DFT-LDA gives L12 AuCu3 a volume per atom of 12.3 Å3/atom. Experimentally, AuCu3 (Pm-3m) has a volume of 13.08 Å³/atom (diffraction).
hybrid DFT (HSE06) predicts that BaIrGe (P4/nmm, no. 129) (ε_biax = +3% in the (001) plane) (remark: doubtful: it relaxed to a cell whose proportions differ from the given one's by over 8%; without LO-TO splitting) has a highest optical phonon frequency at Γ of 225 cm^-1.
WC gives Cu2InAlSe4 (I-4, no. 82) a calculated band gap Eg of 0.33 eV.
DFT (r2SCAN) gives NbW3Al4 (Pm, no. 6) (with the lattice vectors of Ti3NbAl4) a lowest zone-center optical phonon frequency (negative if imaginary) of 37.34 cm^-1.
DFT (PBEsol) predicts that Ti6HfSiC4 (P-6m2) has a lowest zone-center optical phonon frequency (negative if imaginary) of 37.47 cm^-1, an ab-plane electron-phonon resistivity at 300 K of 22.29 uOhm cm, a 300 K lattice-scattering resistivity along c of 143.8 uOhm cm, an electron-phonon interaction constant lambda of 0.306 and a conduction-electron mean free path at 300 K of 8.707 nm.
DFT (PBEsol) gives Mg2Cd4ZnSe7 (R3m, no. 160) a calculated band gap Eg of 0.85 eV.
hybrid DFT (HSE06) predicts that La4O (Pm-3m, no. 221) (-2.4% biaxial strain parallel to (110), zero out-of-plane strain) has an electronic DOS in a window of about ±0.2 eV centered on the Fermi energy of 0.935 states/eV per atom, a strain energy Es of 11.96 meV/atom and a half-trace of the in-plane stress tensor (compression negative) of -2.925 GPa.
hybrid DFT (HSE06) gives fluorite-type PtGa2 (Fm-3m) (+2% uniaxial strain along [001], other dimensions held) an electronic DOS in a window of about ±0.2 eV centered on the Fermi energy of 0.324 states/eV per atom, an average vF of 12.54 10⁵ m/s, a strain energy Es of 3.476 meV/atom and a uniaxial stress (+ tensile, − compressive) of 2.956 GPa.
PET-OMAD-S (machine-learned potential) predicts that gallium niobate (P21212, no. 18) (remark: without LO-TO splitting) has a highest optical phonon frequency at Γ of 804 cm^-1.
MACE-MPA-0 (machine-learned potential) predicts that K2H2Te (C2/c, no. 15) has a formation energy per atom of -0.67 eV atom⁻¹.
DFT (r2SCAN) predicts that MgPb5ZnTe7 (R3m, no. 160) (remark: without LO-TO splitting) has a highest optical phonon frequency at Γ of 271 cm^-1.
PET-MAD-S 1.6 (machine-learned potential) predicts that Nb2TiMo (C2/m, no. 12) has a formation energy per atom of -0.03 eV atom⁻¹.
DFT (PBEsol) predicts that Pd3Te2 (R32, no. 155) has an electronic DOS in a window of about ±0.2 eV centered on the Fermi energy of 0.322 states/eV per atom, an intraband plasma frequency ωp (isotropic average) of 3.755 eV, an ωp (basal plane) of 3.714 eV, a c-axis Drude plasma frequency of 3.835 eV, a ⟨ρλ⟩ (orientational average) of 21.69 10⁻¹⁶ Ω m² and a (ρλ)_ab of 21.80 10⁻¹⁶ Ω m².
BEEF-vdW gives A15 V3Ir (Pm-3n, no. 223) a volume per atom of 13.7 Å3/atom. In experiments on it, the volume is 13.70 Å³/atom (diffraction).
hybrid DFT (HSE06) gives Rb2Ca2SbBi (P4mm, no. 99) a volume per atom of 42.3 Å3/atom.
LAK predicts that AuSn (Cmcm, no. 63) (remark: doubtful: it includes the strain energy of another functional's geometry) has a formation energy per atom of 0.08 eV atom⁻¹. When AuSn (hexagonal, P63/mmc) is measured, the formation enthalpy is -30.5 kJ/mol (298 K).